Computed values

Q: What does HSE give for corundum-type Ti2O3?
A: The theoretical minimum direct band gap is 0.51 eV.

Q: What does r2SCAN+rVV10 give for Pr2BiTe [I41/amd]?
A: The theoretical density is 7.64 g/cm3, the formation energy with respect to competing phases is -5 meV per atom and the Fermi-level density of states is 0.43 per eV per atom.

Q: What does the RPA on formation and cohesion (on r2SCAN's orbitals) give for rock-salt LaSb [Fm-3m]?
A: The RPA-calculated E_form is -1.40 eV atom⁻¹.
Measurements on it find a formation enthalpy of -261.1 kJ/mol (300 K, direct-reaction isoperibol calorimetry).

Q: What does r²SCAN give for PrBi2O4Cl [P4/mmm]?
A: The electron density-of-states effective mass is 0.30 m_e, the valence-band DOS effective mass is 2.88 m_e, the r²SCAN mean hole effective mass mh* is 1.11 m_e, the minimum energy separation to the next conduction band for states near the CBM is 2.51 eV, the lightest principal electron mass is 0.24 m_e and the heaviest principal electron mass is 0.50 m_e.

Task: estimate the r2SCAN's harmonic phonons result for Na4MgSi2Se6 [C2].
Answer: band-gap ZPR (fixed lattice, r2SCAN phonons) -272 meV and electron–phonon band gap shift at 300 K from r2SCAN phonons, excluding thermal expansion -487 meV

Task: estimate the r2SCAN+rVV10 result for the (110) surface of B2 RhGa [Pm-3m].
Answer: specific surface energy 1.6 J m-2

Task: estimate the HSE result for InGaN2 [I-42d].
Answer: theoretical band gap 1.5 eV
In experiments on In0.5Ga0.5N (alloy, wurtzite, P63mc), the band gap is 1.75 eV (film, 295 K, optical absorption).

Task: estimate the r²SCAN result for Zr2Cu(1 1 1) [C2/m].
Answer: work function Φ 3.9 eV

Task: estimate the r2SCAN+rVV10 result for FeHfI6 [P-31c].
Answer: theoretical density 5.67 g/cm3, formation energy with respect to competing phases 7 meV per atom and cohesive energy 3.30 eV atom⁻¹

Q: What does r2SCAN+rVV10 give for Li2O [Fm-3m]?
A: The volume is 8 Å3/atom.
Experiment gives Li2O (Fm-3m) a volume of 8.18 Å³/atom (diffraction).

Task: estimate the G0W0 with spin-orbit coupling result for BiGeTe3 [R-3].
Answer: theoretical band gap 0.5 eV

Q: What does HSE give for MnGa7Mo8O32 [Fmm2]?
A: The theoretical density is 5.97 g/cm3 and the formation energy with respect to competing phases is 82 meV per atom.

Q: What does r²SCAN give for CsCl-type PdIn(1 1 1)?
A: The specific surface energy is 1.0 J m-2.

Task: estimate the r²SCAN result for Ca2NiAl4Sn2 [I4/mmm].
Answer: theoretical density 4.23 g/cm3, formation energy with respect to competing phases 21 meV per atom, cohesive energy 3.80 eV atom⁻¹ and Fermi-level density of states 0.34 per eV per atom

Task: estimate the r2SCAN+rVV10 result for HgZnSe2 [R3m].
Answer: E_form -0.5 eV atom⁻¹

Task: estimate the r2SCAN+U result for honeycomb layered Na3BiNi2O6.
Answer: shear modulus of elasticity 69 GPa and Young modulus 171 GPa

Q: What does an optimally tuned hybrid with spin-orbit coupling give for Zn4TeSe3 [R3m]?
A: The theoretical band gap is 1.7 eV.

Task: estimate the HSE result for BaSn3O4 [P-62c].
Answer: theoretical minimum direct band gap 2.52 eV

Q: What does revTPSS give for Nb6IrGa [Pm-3]?
A: The total magnetic moment per atom is 0.0 μ_B/atom.

Task: estimate the rev-vdW-DF2 result for ScSeBr [Pmmn].
Answer: theoretical density 4.24 g/cm3 and formation energy with respect to competing phases 4 meV per atom

Task: estimate the r2SCAN+rVV10 result for Ga2Se5 [C2/m].
Answer: theoretical density 4.97 g/cm3, formation energy with respect to competing phases 33 meV per atom and cohesive energy 3.26 eV atom⁻¹

Task: estimate the r2SCANh result for InAlP2 [P-4m2].
Answer: total magnetic moment per atom 0.0 μ_B/atom

Q: What does r²SCAN give for B2 IrAl?
A: The volume is 13 Å3/atom.

Q: What does r2SCAN+U give for Ni5O8 [R-3m]?
A: The theoretical density is 5.25 g/cm3 and the formation energy with respect to competing phases is 59 meV per atom.

Q: What does r²SCAN give for Ti5Ta [P-62m]?
A: The volume is 17 Å3/atom.

Q: What does r2SCAN, for its lowest face give for Mg2RhGe [P6_3/mmc]?
A: The surface formation energy per unit area is 0.85 J m-2 and the workfunction ϕ is 2.72 eV.

Task: estimate the r²SCAN result for NiSn(BO3)2(0001) [R-3].
Answer: specific surface energy 1.1 J m-2

Q: What does the study of a defect (r2SCAN, against HSE06's band edges) give for a Co-on-Zr substitution (CoZr) in Bi2ZrO5 [Pnma]?
A: The defect formation energy E_f (EF at midgap, most favorable chemical potentials) is 0.75 eV.

Q: What does HSE give for CaAl2Sb2O7 [R-3c]?
A: The total magnetic moment per atom is 0.0 μ_B/atom.

Task: estimate the r²SCAN result for CaAl12O19 [P63/mmc].
Answer: E_form -3.3 eV atom⁻¹
Measurements on it find a formation enthalpy of -10813 kJ/mol (298 K).

Q: What does r²SCAN give for InGaO2(0001) [R-3m]?
A: The work function Φ is 4.0 eV.

Task: estimate the r²SCAN result for Li13Ni9O22 [P-1] (remark: the magnetic order is undecided).
Answer: largest atom-resolved magnetic moment 0.85 μ_B, magnetization 0.16 T, absolute DOS spin polarization at EF 100 % and energy of the lowest non-ferromagnetic order relative to the ferromagnetic state 1 meV per magnetic atom